First-principles data

* Ba4La2Cu4Ta2O17 (P4/mmm): DFT (r2SCAN) cell volume per atom 13 Å³/atom
* CoTiTaO6 (Cmm2): r2SCAN+U cell volume per atom 10 Å³/atom
* Nb4Fe6AlSi (P-3m1): DFT (r2SCAN) cell volume per atom 14 Å³/atom
* Rb3LuF6 (Ia-3): r2SCAN+rVV10 cell volume per atom 22 Å³/atom
* Sc3O (P-3m1): DFT (r2SCAN) cell volume per atom 20 Å³/atom
* NaSc2HfTaN5 (Cm): DFT (r2SCAN) cell volume per atom 11 Å³/atom
* KCuZnTiSe3S (Ama2): DFT (r2SCAN) cell volume per atom 26 Å³/atom
* PdPtRu2Te8 (P-1): r2SCAN+rVV10 cell volume per atom 23 Å³/atom
* trimagnesium diantimonide (P31m): DFT (PBEsol) cell volume per atom 31 Å³/atom [expt.: Mg3Sb2 (P-3m1): volume = 26.18 Å³/atom (diffraction)]
* Mg2Zn3TeS4 (R3m): DFT (r2SCAN) cell volume per atom 23 Å³/atom
* Cu2HgGeSeS3 (Cm): DFT (r2SCAN) cell volume per atom 21 Å³/atom
* AsS2 (P21): r2SCAN+rVV10 cell volume per atom 23 Å³/atom
* CsAgPaAsSe2 (Cmcm): DFT (r2SCAN) cell volume per atom 30 Å³/atom
* Sc3B5Sb (P-6m2): DFT (r2SCAN) cell volume per atom 13 Å³/atom
* LaCuAl3 (P4/nmm): DFT (r2SCAN) cell volume per atom 20 Å³/atom
* NaSi2N3 (Imm2): r2SCAN+rVV10 cell volume per atom 11 Å³/atom [expt.: NaSi2N3 (Cmc21): volume = 10.59 Å³/atom (293 K, diffraction)]
* La2GeSe (I41/amd): DFT (r2SCAN) cell volume per atom 30 Å³/atom
* YIr4B4 (P42/n): DFT (r2SCAN) cell volume per atom 13 Å³/atom
* LiCaAlN2 (P2/m): HSEsol cell volume per atom 11 Å³/atom
* dinickel germanide (C2/m): DFT (r2SCAN) cell volume per atom 12 Å³/atom
* GdAg7Mn7InF48 (P1): r2SCAN+U cell volume per atom 13 Å³/atom
* Zr2InCSb (P3m1): DFT (r2SCAN) cell volume per atom 22 Å³/atom
* Cs2Sc6Se9 (P-31m): DFT (r2SCAN) cell volume per atom 27 Å³/atom
* KMg2ScO4 (P2/m): r2SCAN+rVV10 cell volume per atom 11 Å³/atom